Calculated properties

| Compound | Space group | Case | experiment | Theory | Remark | Result |
|---|---|---|---|---|---|---|
| wurtzite indium(III) arsenide | - | -0.5% biaxial strain in the (11-20) plane | InAs (P63mc): highest zone-centre phonon = 217.2 cm⁻¹ (nanostructure, 78 K, Raman scattering) | GGA-PBEsol | without LO-TO splitting | highest Γ-point phonon frequency 212 1/cm |
| GeBiSbTe4 | R-3m | at 4 GPa | - | rVV10 | doubtful: the gap is so narrow that the bands may be inverted | harmonic average of the effective mass of holes over crystal directions 0.027 m_0 |
| CuZn | R-3m | +2.25% biaxial strain in the (0001) plane | - | GGA-PBEsol | - | average DOS within approximately ±0.2 eV of the Fermi level 0.281 states/eV per atom; average in-plane normal stress (+ tensile, − compressive) 5.150 GPa |
| PbSiGe2 | Pm | P1 order with 67% unlike pairs | - | r²SCAN | - | D_calc 6.074 g cm⁻³; mean nearest-neighbour (NN) spacing 2.514 Å; a-axis lattice constant 4.157 Å; cell parameter along the b axis 4.155 Å; lattice constant c 6.023 Å; angle between the a and c axes of the conventional cell 90.03 deg |
| trigonal ScGe₂SbS₅ | P3m1, No. 156 | - | - | SCAN | - | harmonic average of the effective mass of holes over crystal directions 0.809 m_0 |
| BaCa2F6 | P-3m1 | P-3m1 order with 17% unlike pairs | - | GGA-PBEsol | - | V/N 15.4 Å³/atom |
| tetragonal MnCoNi₆ | P4/mmm, No. 123 | - | - | GGA-PBE | - | net magnetic moment μ 1.09 μB per atom |
| MoTe2 | - | sheet | - | GGA-PBEsol | - | mean in-plane stiffness (2D Young's modulus) 89.52 N/m |
| tetragonal Sr₂TiSnO₆ | I4/m, No. 87 | - | - | SevenNet-l3i5 (machine-learned potential) | - | V/N 13.0 Å³/atom |
| cubic cobalt (Co) | Fm3̄m, No. 225 | - | Co (cubic close-packed (fcc), nanocrystalline, Fm-3m): ordered moment = 1.8 μB (film, 21.6 nm, for Co, 300 K, SQUID magnetometry) | r²SCAN | - | average DOS within approximately ±0.2 eV of the Fermi level 0.667 states/eV per atom; average electron speed at the Fermi level 5.389 10⁵ m/s; spin polarization near the Fermi level -61.18 %; maximum site-projected spin moment 1.957 μB |
| trigonal CdZnO₂ | P3m1, No. 156 | +3% biaxial strain in the (0001) plane | - | GGA-PBE | - | a-axis lattice constant 3.533 Å; lattice constant c 5.511 Å; D_calc 5.847 g cm⁻³; mean nearest-neighbour (NN) spacing 2.060 Å; shortest Cd–neighbor distance in the first coordination shell 2.186 Å; maximum first-shell Cd–neighbour separation r_max 2.242 Å |
| B1 zinc sulphide | - | - | ZnS (F-43m): transverse speed of sound = 2.78 km/s (from the shear modulus and density), Debye temperature = 339 K (calorimetric, low-temperature heat capacity); ZnS (sphalerite, F-43m): longitudinal speed of sound = 5.38 km/s (isotropic polycrystal average) | GGA-PBEsol | - | speed of sound (longitudinal, polycrystalline) 5.719 km s⁻¹; transverse elastic wave velocity in the polycrystal 3.141 km s⁻¹; elastic Debye temperature θ_D 415.3 K |
| RuPt2NiSi4 | Pm | - | - | GGA-PBEsol | - | net magnetic moment μ 0.03 μB per atom |
| cubic ReMn₂Si | Fm3̄m, No. 225 | - | - | DFT-LDA | without LO-TO splitting | highest Γ-point phonon frequency 336 1/cm |
| tetragonal Ba₂ZrTiO₆ | P4mm, No. 99 | -2% biaxial strain in the (110) plane | unstrained Ba2ZrTiO6 (alloy, Pm-3m): band gap = 3.3 eV (diffuse reflectance) | HSEsol | - | computed band gap 3.93 eV |
| orthorhombic Nb₃AsP₂ | Fdd2, No. 43 | - | - | r²SCAN | - | energy per atom referenced to the C2 atomic arrangement 4.634 meV/atom |
| orthorhombic HfTiSi₄ | Amm2, No. 38 | -0.75% uniaxial strain along [100] | - | GGA-PBEsol | - | maximum first-shell Si–neighbour separation r_max 2.780 Å; strain averaged over the two transverse directions 0.221 % |
| ilmenite-type cadmium titanium oxide | - | - | volume = 11.85 Å³/atom (diffraction) | GGA-PBEsol | - | V/N 11.8 Å³/atom |
| rhombohedral Sn₂Si₃C₄Ge | R3m, No. 160 | at 1.5 GPa | - | revTPSS | - | average DOS within approximately ±0.2 eV of the Fermi level 0.184 states/eV per atom |
| tetragonal BaAg₂As₂ | I4/mmm, No. 139 | - | - | SCAN | - | average DOS within approximately ±0.2 eV of the Fermi level 0.364 states/eV per atom |
| monoclinic CuIn₂Sn₂ | C2/c, No. 15 | -4.5% uniaxial strain along [010], other dimensions held | - | GGA-PBEsol | - | mean nearest-neighbour (NN) spacing 2.689 Å; shortest Sn–neighbor distance in the first coordination shell 2.685 Å; maximum first-shell Sn–neighbour separation r_max 3.265 Å |
| orthorhombic PtPdSi₂ | Pmn2₁, No. 31 | +1.2% uniaxial strain along [100] | - | GGA-PBE | - | average DOS within approximately ±0.2 eV of the Fermi level 0.241 states/eV per atom; E(ε) − E(0) 0.868 meV/atom; stress along the uniaxial loading direction (positive for tension) 1.359 GPa |
| 3R-molybdenum disulphide | - | +2.25% shear strain between [0001] and [11-20] | - | DFT-LDA | - | lowest Γ-point phonon frequency excluding acoustic modes (imaginary reported as negative) 291.0 1/cm |
| zincblende gallium(III) nitride | - | +1.5% uniaxial strain along [111] | unstrained GaN (zincblende, F-43m): band gap = 3.24 eV (300 K, direct) | HSE06@PBE | - | computed band gap 2.63 eV |